Calculated properties

compound	space group	case	theory	remark	result	experiment
Th₂Se₅	Pbcn	single point on the r2SCAN geometry	G0W0@r²SCAN, plus r²SCAN's shift by spin-orbit coupling	-	calculated band gap 1.44 eV	-
Zn₄OS₃	P4̄3m	-	r²SCAN	signs depend on the cell's orientation	41 component of the linear electro-optic tensor r -0.07 pm/V	-
TeO2 on BiOI	-	-	r²SCAN+rVV10 with HSE06 band edges	this method failed a lab check: barrier for holes	valence-band edge of BiOI above that of TeO₂ -0.171 eV	-
yttrium metaphosphate	C222₁	T/K = 300	r²SCAN	-	lattice thermal conductivity (κl) along [100] 1.6 W/(m K); lattice thermal conductivity κl in the b direction 2.3 W/(m K); κph ∥ c 1.9 W/(m K)	-
AuPtPd₂Mg₄	R3̄m	197Au Mössbauer spectrum	r²SCAN	-	Mössbauer quadrupole splitting of gold 0.13 mm/s; EFG tensor eigenvalue Vzz for Au 1.20 ×10²¹ V/m²; electric field gradient asymmetry η at the gold nucleus 0.00	-
GaY₂	I4/mcm	-	r²SCAN	-	EFG tensor eigenvalue Vzz for Y 6.26 ×10²¹ V/m²; electric field gradient asymmetry η at the yttrium nucleus 0.55; EFG tensor eigenvalue Vzz for Ga 7.27 ×10²¹ V/m²; electric field gradient asymmetry η at the gallium nucleus 0.00; magnitude of the Ga quadrupole coupling constant 30.0 MHz; highest-frequency Ga NQR line 15.0 MHz	-
CrGa₂La₃O₉	P3̄m1	-	r²SCAN + spin-orbit coupling	-	Cr orbital magnetic moment (spin quantization axis along [0.02 0.03 1]) -0.022 μB	-
Al₂Au₂AgSr	P3̄m1	197Au Mössbauer spectrum	r²SCAN	-	Mössbauer quadrupole splitting of gold 0.58 mm/s; EFG tensor eigenvalue Vzz for Au 5.42 ×10²¹ V/m²; electric field gradient asymmetry η at the gold nucleus 0.00	-
Pt₃Hf₂Mg₂	R3̄m	-	r²SCAN	-	magnitude of the Hf quadrupole coupling constant 2156 MHz	-
Ho₃LiGe₂O₈F₂	C2/c	Sb_Ge defect, Δμ at the growth limit of lowest defect ΔHf	r²SCAN with HSE06 band edges	-	energy of formation for net charge +1 with the electron chemical potential at the VBM -2.27 eV; energy of formation for net charge 0 with the electron chemical potential at the VBM 2.02 eV; energy of formation for net charge -1 with the electron chemical potential at the VBM 5.93 eV	-
Nb₂Ti₂La₃Ba₂O₁₅	P3̄c1	-	HSE	-	maximum magnitude of the atomic-sphere moment μ(Ti) 0.53 μB	-
alpha-cristobalite silica	P4₁2₁2	-	r²SCAN	-	αa (300 K) 6.6 ppm/°C; αb (300 K) 6.6 ppm/°C; αc(300 K) 17.1 ppm/°C	linear thermal expansion coefficient = 12.5 10⁻⁶/K (α-cristobalite, 293 to 373 K), linear thermal expansion coefficient = 52.7 10⁻⁶/K (low cristobalite, along c, 301 to 491 K)
MnZr₃Sc₃As₂	P6̄2m	-	r²SCAN + spin-orbit coupling	-	magnetocrystalline anisotropy coefficient -0.045 MJ/m³; magnetocrystalline anisotropy energy -0.052 meV per magnetic atom	-
SbO2F	Cc	Mo on Sb's site	r²SCAN with HSE06 band edges	further charges may be stable	(+1/0) donor level below the conduction band 0.58 eV	-
LaLuO3	Pnma	-	GW (G0W0@r²SCAN)	-	calculated band gap 6.90 eV	optical gap = 5.6 eV (at an unstated temperature, on a single crystal)
Sn₂Sb₂Te₄S	P3̄m1	-	r²SCAN + spin-orbit coupling	The undoped crystal's own electrons and holes change the coefficient by 10 μV/K or more up to 10¹⁸ per cm³ at 300 K, up to 10¹⁹ at 600 K and up to 10²⁰ at 900 K, and the second set's often at heavier doping and lower temperature too. Those values hang on the gap, and on giving electrons and holes the same relaxation time. r2SCAN usually makes a gap too narrow. HSE06 gives these bands a gap of 0.11 eV	σaa/τ at zero doping and T = 300 K 0.24 ×10¹⁸ per Ω m s; σaa/τ at zero doping and T = 900 K 4.0 ×10¹⁸ per Ω m s; intrinsic c-axis conductivity normalised by the relaxation time τ at 900 K 1.9 ×10¹⁸ per Ω m s	-
gamma-iron disilicide	-	-	r²SCAN	-	θCW -25 K	-
AuPdLa₂	Pmc2₁	-	r²SCAN	-	EFG tensor eigenvalue Vzz for Au -15.6 ×10²¹ V/m²; electric field gradient asymmetry η at the gold nucleus 0.72	-
ScMnSe₃	R3̄	-	r²SCAN + spin-orbit coupling	-	orbital magnetic moment of manganese with spins along c 0.020 μB; orbital magnetic moment of selenium with spins along c 0.014 μB; local orbital moment on Mn for spin quantisation along the a axis 0.022 μB; local orbital moment on Se for spin quantisation along the a axis 0.015 μB	-
RuOF₂	Immm	-	r²SCAN+rVV10 shifted to the HSE06 gap	-	real part of the refractive index for E ∥ a at 589 nm 2.03; b-axis refractive index at 589 nm 9.65; c-axis refractive index at 589 nm 1.80	-
alpha-strontium cyanamide	-	T/K = 300	r²SCAN	-	median mean free path (MFP) of heat-conducting phonons 27 nm; median lifetime of heat-carrying phonons 12 ps	-
IrTi₃Se₈	R3̄m	-	r²SCAN+rVV10	-	magnitude of the Ir quadrupole coupling constant 296 MHz; highest-frequency Ir NQR line 148 MHz	-
AuCoTi₃	Cmcm	-	r²SCAN	-	EFG tensor eigenvalue Vzz for Co -0.84 ×10²¹ V/m²; magnitude of the Co quadrupole coupling constant 8.51 MHz; highest-frequency Co NQR line 1.81 MHz; EFG tensor eigenvalue Vzz for Au -14.4 ×10²¹ V/m²; electric field gradient asymmetry η at the gold nucleus 0.26	-
InCo₃Sc₄	P4/mmm	-	r²SCAN + spin-orbit coupling	-	orbital magnetic moment of indium with spins along c -0.003 μB; local orbital moment on In for spin quantisation along the a axis -0.002 μB	-